Q: What does SOGGA11 give for RuRhCdSn (F-43m) (constrained to the RuRhZnSn lattice)?
A: The theoretical band gap is 0.00 eV.

Q: What does HISS+SOC give for ordered ReS0.5Se1.5 (P-3m1)?
A: The theoretical band gap is 0.00 eV.

Task: estimate the revM06 result for Ba3P2 (P-3m1) (remark: doubtful).
Answer: theoretical band gap 1.76 eV

Task: estimate the HSEsol result for NbW (Cmme).
Answer: theoretical band gap 0.00 eV

Task: estimate the DFT (r2SCAN) result for ZnGeN2 (P63/mmc).
Answer: theoretical band gap 0.00 eV
When ZnGeN2 (Pna21) is measured, the band gap is 3.2 eV (powder, diffuse reflectance at room temperature).

Task: estimate the hybrid DFT (HSE06) result for cubic double perovskite Ba2ZnWO6.
Answer: theoretical band gap 4.30 eV

Q: What does BEEF-vdW give for HgTe (Pnma)?
A: The theoretical band gap is 0.42 eV.
Experiment gives HgTe (zincblende, F-43m) a band gap of 0.0 eV (298 K, zero-gap, direct).

Q: What does OFR2 give for Pb2CaSbBr2Cl (P4/mmm)?
A: The theoretical band gap is 0.00 eV.

Task: estimate the SCAN result for Al4N3Sb (Pmm2).
Answer: theoretical band gap 0.00 eV

Task: estimate the hybrid DFT (HSE06) result for In7P3As4 (R3m).
Answer: theoretical band gap 0.65 eV

Task: estimate the optPBE-vdW result for Ta2CN (P3m1).
Answer: theoretical band gap 0.00 eV

Q: What does HISS give for Zr2N2Se (P63/mmc) (at 4 GPa)?
A: The theoretical band gap is 1.56 eV.

Q: What does hybrid DFT (HSE06) give for Zr2TiAu (P4/mmm) (+1.6% biaxial strain in (100), no Poisson relaxation)?
A: The theoretical band gap is 0.00 eV.

Q: What does rev-vdW-DF2 give for wurtzite InAs (ε_[0001] = +0.8%, uniaxial)?
A: The theoretical band gap is 0.00 eV.
Experimentally, InAs (wurtzite, P63mc) has a band gap of 0.48 eV (nanostructure, 10 K, polarized photocurrent spectroscopy).

Task: estimate the rVV10+U result for Zn2Hg2Se2STe (Pm).
Answer: theoretical band gap 0.00 eV

Q: What does hybrid DFT (HSE06) give for loellingite FeAs2 (under 4 GPa) (remark: doubtful: the k-points may have missed a band edge, or a crossing of bands)?
A: The theoretical band gap is 1.28 eV.
In the lab, FeAs2 (marcasite, Pnnm) at ambient pressure shows a band gap of 0.2 eV (single crystal, electrical resistivity).

Task: estimate the r²SCAN+SOC result for K3InBr4 (I4/mmm) (+3.6% biaxial strain in the (001) plane, other dimensions held).
Answer: theoretical band gap 2.87 eV

Q: What does TPSS give for ordered RuSi0.5Ge1.5 (P3m1)?
A: The theoretical band gap is 0.00 eV.

Q: What does DFT-PBEsol give for CaLu2AlO (P4/mmm) (constrained to the CaY2AlO lattice)?
A: The theoretical band gap is 0.00 eV.

Q: What does r²SCAN+D3(BJ) give for Te (R-3) (under 1 GPa)?
A: The theoretical band gap is 0.79 eV.
As measured, Te (P3121) at ambient pressure has a band gap of 0.33 eV.

Task: estimate the mTASK result for Sn2As2Te5 (P-3m1) (+2% equibiaxial strain in (0001)).
Answer: theoretical band gap 0.23 eV

Q: What does TASK give for K2NiF4-type Ca2SiO4 (I4/mmm) (+1.5% shear strain between [001] and [100])?
A: The theoretical band gap is 5.99 eV.

Q: What does DFT (r2SCAN) give for MgZnGeO4 (Imma) (on the lattice of MgZnSnO4)?
A: The theoretical band gap is 2.42 eV.

Q: What does DFT-PBEsol give for TiRuZnSn (I-4m2)?
A: The theoretical band gap is 0.00 eV.